Computed values

| crystal | space group | theory | compression modulus [GPa] | lab value |
|---|---|---|---|---|
| CH<sub>4</sub>N<sub>6</sub> | No. 14 | r2SCAN+rVV10 | 20 | - |
| MnB<sub>2</sub>O<sub>4</sub> | No. 15 | r2SCAN+U | 155 | - |
| LiNbO3-type lithium osmate | - | r2SCAN meta-GGA | 172 | - |
| Ba<sub>3</sub>NiC<sub>4</sub> | No. 12 | r2SCAN meta-GGA | 46 | - |
| Mg<sub>5</sub>Al<sub>7</sub>O<sub>16</sub> | No. 10 | r2SCAN meta-GGA | 188 | - |
| La<sub>2</sub>Rh<sub>3</sub>Ir<sub>2</sub>B<sub>4</sub> | No. 69 | r2SCAN meta-GGA | 196 | - |
| FeIn2SbO7 | Imma | r2SCAN+U | 189 | - |
| YAgZrS<sub>4</sub> | No. 74 | r2SCAN meta-GGA | 67 | - |
| Ba<sub>2</sub>Ca<sub>2</sub>Sb<sub>2</sub>Se | No. 139 | r2SCAN+rVV10 | 37 | - |
| Ti<sub>3</sub>MoPd<sub>2</sub> | No. 65 | r2SCAN meta-GGA | 175 | - |
| Cs2ZnP2Se6 | P-1 | r2SCAN+rVV10 | 18 | - |
| ZrRh4Zn2In | P4/mmm | r2SCAN meta-GGA | 186 | - |
| La<sub>4</sub>ZrN<sub>5</sub> | No. 79 | r2SCAN meta-GGA | 127 | - |
| Sc<sub>3</sub>Rh<sub>4</sub>Ge | No. 123 | r2SCAN meta-GGA | 166 | - |
| C8H17NO2 | P21 | r2SCAN+rVV10 | 17 | - |
| SrCa<sub>4</sub>Zn | No. 123 | r2SCAN meta-GGA | 20 | - |
| Ba<sub>2</sub>CuAs<sub>2</sub> | No. 12 | r2SCAN+rVV10 | 50 | - |
| C<sub>8</sub>H<sub>12</sub>I<sub>2</sub> | No. 15 | r2SCAN+rVV10 | 9 | - |
| NdRuAsO | No. 129 | r2SCAN meta-GGA | 109 | - |
| Ca4AuZn3 | Pmm2 | r2SCAN meta-GGA | 39 | - |
| TiNbInC | P-6m2 | r2SCAN meta-GGA | 157 | - |
| Mg2Al4Si5O18 | Cccm | r2SCAN meta-GGA | 133 | Mg2Al4Si5O18 (cordierite): bulk modulus 117 GPa (ceramic, derived from measured Young's and shear moduli, 97% dense, resonance) |
| tetragonal titanium hydride | - | r2SCAN meta-GGA | 149 | bulk modulus 142 GPa (powder, synchrotron X-ray diffraction to 90 GPa) |
| Rh<sub>4</sub>Ir<sub>5</sub> | No. 139 | r2SCAN meta-GGA | 334 | - |
| CdIn<sub>2</sub>Cl<sub>4</sub> | No. 55 | r2SCAN+rVV10 | 19 | - |
| LaNi<sub>2</sub>GeAs | No. 129 | r2SCAN meta-GGA | 125 | - |
| CsRbSnTeS<sub>2</sub> | No. 12 | r2SCAN+rVV10 | 15 | - |
| SrCoZr<sub>2</sub>N<sub>4</sub> | No. 63 | r2SCAN meta-GGA | 171 | - |
| VBO3 | P21/m | r2SCAN+U | 175 | - |
| BaSrBi | No. 129 | r2SCAN+rVV10 | 27 | - |
| Rb<sub>3</sub>KAg<sub>2</sub>Sb<sub>2</sub> | No. 6 | r2SCAN+rVV10 | 19 | - |
| Cu<sub>5</sub>ZnGa<sub>2</sub> | No. 139 | r2SCAN meta-GGA | 139 | - |